Simulation summary

- PtSeTe [Cm], Sb-for-Te substitution (SbTe) (site 1 of 3), sublattice concentration 1/9: LDA (remark: doubtful: it includes the strain energy of another functional's geometry) substitution energy E_sub 0.00 eV
- Cs2YAsSe [P-6m2]: PBEsol unit-cell parameter a 4.728 angstrom, c lattice constant 11.01 angstrom, crystallographic density D_x 3.964 g cm⁻³, mean nearest-neighbour distance 3.112 angstrom, average distance from Y to its 3 nearest neighbors 2.730 angstrom
- rhombohedral Al4C3 [R-3m]: LDA volume per atom 11.2 Å³/atom [measured: volume = 11.42 Å³/atom (diffraction)]
- ordered Al0.75In0.25N [P-43m], neutral N interstitial (N_i), 32-atom supercell, elemental reference states: PBE formation enthalpy 3.89 eV
- YCl, nanosheet: r2SCAN E_vac − E_F 4.61 eV
- CuSnO2 [P4mm], sheet, 3 layers: LDA electronic DOS in a window of about ±0.2 eV centered on the Fermi energy 0.344 states/eV per atom
- KCrSb2S7 [C2]: r2SCAN (remark: doubtful: it includes the strain energy of another functional's geometry) formation enthalpy -0.50 eV/atom
- VO2, (100)-cut slab, approx. thickness 11 Å, Se instead of the outermost O: LDA E_vac − E_F 5.09 eV
- NiAs2, (111)-cut slab, with a thickness of about 10 Å: PBEsol E_vac − E_F 4.81 eV
- ScIn2GaN4 [P3m1], neutral missing Sc atom (VSc), 32-atom supercell, elemental reference states: PBEsol formation enthalpy 9.93 eV
- HfSc3Ga2Al2 [C2/m]: MACE-MPA-0 (machine-learned potential) modulus of rigidity (Hill average) 53.28 GPa, modulus of elasticity (Hill average) 131.8 GPa, ω_max(Γ) of the simulation cell 295.7 1/cm, Poisson's ratio ν_H in the Hill approximation 0.236, polycrystalline longitudinal elastic wave velocity v_l 5.258 km s⁻¹, transverse acoustic velocity v_T in polycrystalline form 3.090 km s⁻¹
- B2PN [P-4m2], O-for-P substitution (OP), sublattice concentration 1/8: MACE-MPA-0 (machine-learned potential) (remark: doubtful: it relaxed to a cell whose proportions differ from the given one's by over 8%) substitution energy E_sub -3.18 eV